How well do first-principles methods describe BaNdGaO4 (P212121)?

Volume: experiment: 14.85 Å³/atom (diffraction) | calculated: r²SCAN 14.8 Å³/atom; r2SCAN+U 14.8 Å³/atom; r2SCAN+rVV10 14.6 Å³/atom; HSEsol 14.33 Å³/atom; HSE 14.79 Å³/atom